Cu3Au-type InPt3 by DFT (PBEsol) (remark: without LO-TO splitting) → highest zone-center phonon 187 cm⁻¹
NaCl-type BrK by DFT (PBE) (remark: without LO-TO splitting) → highest zone-center phonon 101 cm⁻¹; vs expt.: BrK (Fm-3m): highest zone-centre phonon = 115 cm⁻¹ (film, far-infrared transmission)
AlH3 in R-3c, at 1.5 GPa by DFT (PBEsol) (remark: without LO-TO splitting) → highest zone-center phonon 1943 cm⁻¹
hexagonal CW, +2% (0001) biaxial strain by DFT (PBE) (remark: without LO-TO splitting) → highest zone-center phonon 578 cm⁻¹
cubic F6NaSb in #225 by DFT (PBEsol) (remark: without LO-TO splitting) → highest zone-center phonon 628 cm⁻¹
wurtzite CdSe in #186 by DFT (PBEsol) (remark: without LO-TO splitting) → highest zone-center phonon 185 cm⁻¹
orthorhombic AlIn2N4Sc in #65 by DFT-LDA (remark: without LO-TO splitting) → highest zone-center phonon 662 cm⁻¹
antifluorite Li2Se, pressurized to 8 GPa by DFT (PBEsol) (remark: without LO-TO splitting) → highest zone-center phonon 433 cm⁻¹
tetragonal C4NbTa3 in #123 by PET-OMAD-S (machine-learned potential) (remark: without LO-TO splitting) → highest zone-center phonon 634 cm⁻¹
SiTiN2 in P4/nmm by PET-MAD-S 1.6 (machine-learned potential) (remark: without LO-TO splitting) → highest zone-center phonon 795 cm⁻¹
tetragonal CN2Nb4 in #139 by DFT (PBEsol) (remark: without LO-TO splitting) → highest zone-center phonon 700 cm⁻¹
trigonal C2NbSi in #156 by DFT (PBEsol) (remark: without LO-TO splitting) → highest zone-center phonon 811 cm⁻¹